Calculated properties

## MgPbS2 (space group P4/mmm)
DFT-LDA results
volume: 21.5 Å³ per atom

## hexagonal diamond Si (space group P63/mmc), at 2 GPa
PET-MAD-S 1.6 (machine-learned potential) results
volume: 19.8 Å³ per atom
experiment: Si (Fd-3m) at ambient pressure: volume = 20.02 Å³/atom (diffraction)

## tetragonal TiTaMo2 (space group #99)
DFT (PBEsol) results
volume: 16.0 Å³ per atom

## α-alane (aluminum hydride), ε_biax = +1% in the (10-10) plane
DFT (PBEsol) results
volume: 8.0 Å³ per atom
experiment: unstrained AlH3 (Pnnm): volume = 9.52 Å³/atom (293 K, diffraction)

## Tl2Bi2TeSe3 (space group Cm)
PET-OMAD-S (machine-learned potential) results
volume: 29.8 Å³ per atom

## beta-lithium nitride
DFT (PBE) results
volume: 8.9 Å³ per atom
experiment: Li3N (P6/mmm): volume = 11.36 Å³/atom (diffraction)

## zinc-blende InP (space group F-43m), +2% biaxial strain in the (110) plane
Vashishta (force field) results
volume: 25.9 Å³ per atom
experiment: unstrained InP (F-43m): volume = 25.41 Å³/atom (diffraction)

## rock-salt calcium sulfide
revPBE results
volume: 24.0 Å³ per atom
experiment: volume = 23.03 Å³/atom (diffraction)

## cubic NiSi2 (nickel disilicide) (space group #225), [001] axis strained uniaxially by -1.5%
DFT (PBE) results
volume: 13.4 Å³ per atom
experiment: unstrained NiSi2 (Fm-3m): volume = 13.17 Å³/atom (diffraction)

## InB2N2P (space group I-4m2)
AM05 results
volume: 10.6 Å³ per atom

## trigonal Ru2Cu (space group #164)
DFT (PBEsol) results
volume: 13.0 Å³ per atom

## Ru3OsAl4 (space group Im-3m)
PET-OMAD-S (machine-learned potential) results
volume: 13.2 Å³ per atom